Simulation summary

Within HSE06, the Ga3As2Sb(11-20) surface (P3m1) (t_film = 6.2 Å) is found to have a VBM depth below vacuum of 5.25 eV.

Within HSE06@PBE, the (010) surface of K4HfCS6 (Imm2) (5.7 Å film) is found to have a VBM depth below vacuum of 4.66 eV.

Within r²SCAN+rVV10, a 2D sheet of ordered W0.5Mo0.5Se2 (C2/m) (1 ML) is found to have a VBM depth below vacuum of 5.46 eV.

Within B3LYP+D3(BJ), the K2Sb2HfS6(10-10) surface (P-3) (t_film = 17.6 Å) is found to have a VBM depth below vacuum of 4.77 eV.

In the lab, GaSe (P-6m2) shows an ionisation energy of 5.4 eV (ultraviolet photoemission in ultrahigh vacuum). A 2D sheet of β-GaSe (N = 3 layers) was studied in LDA, where its VBM depth below vacuum equals 5.37 eV.

the β-Si3N4(0001) surface (t_film = 4.4 Å) was studied in PBE0@PBE, where its VBM depth below vacuum equals 7.14 eV.

Within PBEsol+D3(BJ), the ordered Mg0.5Zn0.5Se(11-20) surface (P3m1) (t_film = 8.3 Å) is found to have a VBM depth below vacuum of 6.07 eV.

Within PBE, the Sc2GaN3(010) surface (Immm) (t_film = 6.8 Å) is found to have a VBM depth below vacuum of 4.07 eV.

Within PBE+D3(BJ), the GaAlAsBi(11-20) surface (R3m) (t_film = 8.6 Å) is found to have a VBM depth below vacuum of 4.51 eV.

Within r²SCAN+D3(BJ), a 2D sheet of Bi2Te2Se (R3m) (N = 2 layers) (remark: doubtful) is found to have a VBM depth below vacuum of 5.84 eV.

the beta-NaFeO2-type LiGaS2(010) surface (t_film = 7.9 Å) was studied in PBEsol, where its VBM depth below vacuum equals 6.38 eV.

Within MS2, the ordered Ge0.5Si0.5O2(010) surface (P21212) (t_film = 9.4 Å) is found to have a VBM depth below vacuum of 7.64 eV.

Within HSE06@PBE, a 2D sheet of ordered Sb2S1.5Te1.5 (Cm) (1 ML) (remark: doubtful) is found to have a VBM depth below vacuum of 5.92 eV.

Measurements on SiO2 (amorphous) find an ionisation energy of 9.4 eV. The (0001) surface of α-quartz SiO2 (P3221) (11.0 Å film) was studied in r²SCAN, where its VBM depth below vacuum equals 8.73 eV.

the In2AlP2Sb(010) surface (Imm2) (t_film = 8.6 Å) was studied in r²SCAN+D4, where its VBM depth below vacuum equals 4.81 eV.

Within r²SCAN, the (110) surface of MgZnO2 (P4/mmm) (12.6 Å film) is found to have a VBM depth below vacuum of 4.50 eV.

The (11-20) surface of Hg2SSe (P3m1) (8.7 Å film) was studied in PBE, where its VBM depth below vacuum equals 5.64 eV.

Sn on the In site (Sn_In) in a sheet of BiInS3 (1 in every 7 substituted) was studied in HSE06@PBE (remark: doubtful), where its VBM depth below vacuum equals 5.52 eV.

the CuTaO3(11-20) surface (R-3c) (t_film = 7.8 Å) was studied in RPBE, where its VBM depth below vacuum equals 5.39 eV.

the BiSb(11-20) surface (R3m) (t_film = 6.7 Å) was studied in PBE, where its VBM depth below vacuum equals 4.57 eV.

the ordered Sn0.5Si0.5O2(010) surface (Cmmm) (t_film = 9.7 Å) was studied in LDA, where its VBM depth below vacuum equals 7.31 eV.

the ordered Si0.5Ge0.25Sn0.25(11-20) surface (P3m1) (film thickness: 8.2 Å, termination: H) was studied in r²SCAN, where its VBM depth below vacuum equals 4.91 eV.

the ordered In0.5Al0.5As0.5Sb0.5(11-20) surface (P3m1) (t_film = 8.5 Å) was studied in LDA, where its VBM depth below vacuum equals 5.14 eV.

Within LDA, a 2D sheet of CrSiTe3 is found to have a VBM depth below vacuum of 5.25 eV.